PBEsol predicts that Ga3AlN4 (P-43m) (-2% biaxial strain in the (001) plane) has a static εr of 9.6.
MACE-MPA-0 (machine-learned potential) gives Ca3Cu2O4Cl2 (I4/mmm) (+1% equibiaxial strain in (001)) an average volume per atom of 15.1 Å3/atom.
HSE06@PBE predicts that ordered Sn0.5Si0.5O2 (P2) has a computed lowest direct band-gap energy E_dir of 4.015 eV.
PBEsol gives HfZrCN (R3m) a DOS within ~0.2 eV of EF of 0.241 states/eV per atom, an average band velocity magnitude at EF of 8.550 10⁵ m/s, an unscreened plasma energy averaged over polarisation directions of 6.613 eV, a Drude ħω_p (ab-plane component) of 6.645 eV, an intraband plasma frequency ωp (E ∥ c) of 6.549 eV and an orientation-averaged ρλ product of 10.43 10⁻¹⁶ Ω m².
PBEsol predicts that Y3In2Al2GaN8 (Cm) (+2.4% strain along the [100] axis, no transverse cell relaxation) has an average nearest-neighbor distance of 2.176 Å, a distance from aluminum to the closest atom in its first coordination shell of 2.042 Å and a longest Al bond length in the first coordination shell of 2.277 Å.
PBE predicts that ZrGe (Fm-3m) (remark: without LO-TO splitting) has a maximum zone-center phonon frequency (no LO-TO splitting) of 241 cm⁻¹.
PBE+D3(BJ) predicts that Ga4TeSeS2 (P3m1) (-0.8% equibiaxial strain in (0001)) has an elastic strain energy of 1.233 meV per atom and an average in-plane stress (tensile positive) of -0.916 GPa.
PET-OMat-S (machine-learned potential) gives CrNi3 (R-3m) (-2.4% biaxial strain in the (0001) plane) an average volume per atom of 10.5 Å3/atom.
LDA gives zirconium silicide (ZrSi3) (I4/mmm) a DOS within ~0.2 eV of EF of 0.501 states/eV per atom.
MS2 predicts that klockmannite CuSe (P63/mmc) ([0001] axis strained uniaxially by +2.4%) has a DOS within ~0.4 eV of EF of 0.327 states/eV per atom.
PBE+D3 predicts that copper cadmium tin oxide (Cu2CdSnO4) (P-3m1) has a computed bandgap energy of 0.00 eV.
HSE06@PBE predicts that KLaSn2O6 (P4/mmm) has a computed lowest direct band-gap energy E_dir of 3.706 eV.
r2SCAN+D3(BJ) gives tantalum platinum sulfide (TaPtS4) (P2/m) a distance from tantalum to the closest atom in its first coordination shell of 2.431 Å and a longest Ta bond length in the first coordination shell of 2.477 Å.
PET-OMat-S+D3(BJ) (machine-learned potential) gives ordered Ge2.5Si0.5N4 (R-3m) (-1.5% equibiaxial strain in (0001)) an average volume per atom of 9.4 Å3/atom.
PBEsol predicts that Sr2PtSO6 (C2/m) has a lowest zone-centre optic mode frequency (negative when imaginary) of 105.9 cm⁻¹, a mean clamped-ion dielectric constant of 3.914 and an orientationally averaged refractive index in the long-wavelength limit of 1.978.
PET-MAD-S 1.6+D3(BJ) (machine-learned potential) gives Mg2SeS (P-4m2) a Voigt–Reuss–Hill shear modulus of 18.83 GPa, a Young's modulus (Voigt–Reuss–Hill average) of 50.54 GPa, an elastic stiffness constant C11 of 85.98 GPa, an elastic stiffness constant C12 of 28.54 GPa, an elastic stiffness constant C13 of 46.39 GPa and an elastic stiffness constant C33 of 66.36 GPa.
PBEsol gives lead titanium tin oxide (Pb2TiSnO6) (Pmm2) (shear strain of +1.8% between the [010] and [001] directions) an electron effective mass of 0.58 m0.
revPBE gives intermetallic MnCo3 (R-3m) (-1.5% equibiaxial strain in (0001)) a magnetization M of 2.00 μB per atom. In experiments on unstrained Co0.75Mn0.25 (alloy, Fm-3m), the saturation moment per atom is 0.5 μB (magnetisation).
r2SCAN+D3(BJ) gives sodium bismuth sulfide (NaBiS2) (Cccm) a formation energy of -0.96 eV atom⁻¹.
PBE gives strontium lanthanum tin oxide (SrLaSn2O6) (R32) a formation energy of -2.26 eV atom⁻¹.
PBEsol gives V5CN4 (R-3m) an average volume per atom of 8.5 Å3/atom.
PBE+D3(BJ) predicts that tantalum molybdenum sulfide (TaMoS4) (P-3m1) has an average volume per atom of 18.1 Å3/atom.
PBE predicts that ZrNbC (P2/m) has a DOS within ~0.2 eV of EF of 0.644 states/eV per atom.
PBEsol gives NiPdGe2 (P21/m) (remark: doubtful: it includes the strain energy of another functional's geometry) a formation energy of -0.42 eV atom⁻¹.